Calculated properties

At the PBE level, c-boron phosphide (at 8 GPa) shows an average electron effective mass of 0.31 mₑ. Measurements on BP (zincblende, F-43m) at ambient pressure find an electron mass of 0.67 m_e (300 K). According to PBEsol, Ti2Ga (P63/mmc) has an electron-phonon resistivity at 300 K of 60.6 uOhm cm. At the PET-MAD-S 1.6 (machine-learned potential) level, Ti2NbMoN4 (Cmmm) shows a volume of 10.0 Å^3/atom. According to SevenNet-l3i5 (machine-learned potential), Ti3VCN3 (P4mm) has an elastic stiffness coefficient c44 of 119.9 GPa, a Voigt-Reuss-Hill Poisson ratio ν_VRH of 0.282, an aggregate compressional wave velocity V_P of 9.366 km s⁻¹, a transverse wave speed c_T in a polycrystalline solid of 5.163 km s⁻¹ and a θ_D from the mean sound velocity of 806.6 K. At the PBEsol level, cooperite (platinum(II) sulfide) shows a bulk modulus K of 150 GPa. According to PBEsol on HSE06 bands + SOC, lithium borocarbide (LiBC) (P6_3/mmc, no. 194) (+1% [1-100] uniaxial strain) has a 300 K electron mobility averaged over x, y and z of 436.2 cm²/Vs, an electron mobility μ_e in the loading direction at room temperature of 369.2 cm²/Vs, an average electron mobility perpendicular to the stress at room temperature of 469.7 cm²/Vs, a Tr(μ_h)/3 at room temperature of 114.8 cm²/Vs, a hole mobility parallel to the applied stress at room temperature of 92.73 cm²/Vs and an average μ_h normal to the stress axis at room temperature of 125.8 cm²/Vs. At the SCAN level, O3-NaScO2 (R-3m) shows a harmonic average of the effective mass of holes over crystal directions of 1.012 mₑ. According to PBEsol, silicon carbide (SiC) (P3m1, no. 156) (+1% [1-100] uniaxial strain) has a volume of 10.8 Å^3/atom. In experiments on unstrained SiC (R3m), the volume is 10.33 Å³/atom (diffraction).